Formula & Symmetry & Case & experimental value & Theory & Remark & Conduction band minimum below the vacuum level [eV] \\
\hline
MgLa2TiO6 & P21/c & (010) surface, 11.1 Å film & - & PBEsol & - & 2.86 \\
PbSnTe$_{2}$(110) & P4/mmm & 9.7 Å film & - & HSE06@PBE & - & 3.67 \\
InAl$_{2}$N$_{3}$(11-20) & P3m1 & 6.5 Å film & - & HSE06@PBE & - & 3.92 \\
SnSi$_{2}$Ge$_{3}$(11-20) & P3m1 & 8.2 Å film, hydrogen-capped & - & LDA & - & 3.38 \\
thortveitite-type In$_{2}$Ge$_{2}$O$_{7}$(110) & - & 5.3 Å film & - & PBE & - & 5.84 \\
lautite (CuAsS) & Pnma & (010) surface, 5.6 Å film & - & PBE+D3(BJ) & - & 4.04 \\
PbPTe$_{3}$ & - & phosphorus-site arsenic in a sheet, 1 in 6 & - & PBEsol & - & 4.19 \\
Ge$_{3}$Si(010) & Imm2 & 13.1 Å film, hydrogen-capped & - & HSE06@PBE & - & 3.48 \\
InGaAs2 & - & (100) film, about 12 Å thick ({11-20} on the underlying hexagonal axes), with Sb for the outermost As & - & PBE+D4 & - & 3.89 \\
wurtzite AlP(10-10) & - & 10.0 Å film & - & LDA & - & 4.06 \\
SnSiO4 & Pmn21 & (100) surface, 7.5 Å film & - & HSE06+D3(BJ) & doubtful: the cell's symmetry or starting geometry may have kept it from a lower structure & 5.77 \\
Bi$_{2}$Te$_{3}$ & R-3m & 2D slab, 2 layers & Bi2Te3 (R-3m): electron affinity = 5.2 eV & LDA & - & 4.73 \\
galena (PbS) & Fm-3m & (001) surface, 14.8 Å film & PbS (Fm-3m): electron affinity = 4.6 eV (300 K) & HSE06@PBE & - & 3.35 \\
InGaAlAs3 & P3m1 & (11-20) surface, 6.2 Å film & - & HSE06@PBE & - & 4.56 \\
KO$_{3}$Br(11-20) & R3m & 15.1 Å film & - & r²SCAN & - & 2.13 \\
Al$_{2}$NP(11-20) & R3m & 5.2 Å film & - & PW91 & - & 4.28 \\
In$_{3}$Sb$_{3}$Se$_{2}$STe$_{6}$ & - & 2D slab & - & r2SCAN+D4 & doubtful & 4.94 \\
wurtzite SiGe & P63mc & (10-10) surface, 13.5 Å film, hydrogen-capped & - & PBEsol & - & 3.69 \\
MoSTe & P6$_{3}$mc & 2D slab, 1 layer & - & LDA & doubtful & 3.58 \\
ScGaO$_{3}$(100) & C2/m & 12.5 Å film & - & PBEsol & - & 2.99 \\
triclinic RuP$_{4}$(001) & - & 11.7 Å film & - & PBE0@PBE & doubtful: the step to a band edge, which was taken from another method's bands, may not hold here & 4.17 \\
Sr$_{2}$PdO$_{3}$(100) & Immm & 3.6 Å film & - & HSE06@PBE & - & 1.16 \\
CaCd$_{2}$As$_{2}$(11-20) & P-3m1 & 8.9 Å film & - & HSE06@PBE & - & 3.68 \\
wurtzite GaN & P63mc & (10-10) surface, 5.5 Å film & electron affinity = 4.06 eV ((10-10) face, scanning tunnelling spectroscopy in vacuum) & PBEsol+D3 & - & 4.22 \\
MgSiO3 & C2/m & (100) surface, 20.7 Å film & - & PBEsol & - & 3.27 \\
MgZnTe$_{2}$(11-20) & P3m1 & 6.7 Å film & - & r2SCAN+rVV10 & - & 3.23 \\
GaAl$_{2}$NP$_{2}$(100) & I-4m2 & 7.3 Å film & - & r2SCAN+D3(BJ) & - & 3.94 \\
LiCuH$_{2}$(110) & I-42d & 4.5 Å film & - & PBE+D3(BJ) & - & 2.54 \\
Bi$_{2}$Sb$_{2}$SeTe$_{5}$ & - & neutral missing tellurium atom (next to 2 Bi and 1 Sb) in a sheet, 20-atom cell & - & LDA & doubtful & 4.62 \\
MgHf$_{2}$N$_{3}$I(110) & P4/mmm & 6.7 Å film & - & LDA & - & 4.61 \\
rucklidgeite (PbBi$_{2}$Te$_{4}$) & - & 2D slab, 2 layers & - & LDA & - & 4.57 \\
alpha-quartz GeO$_{2}$(0001) & P3$_{2}$21 & 5.7 Å film & - & SCAN & - & 5.93 \\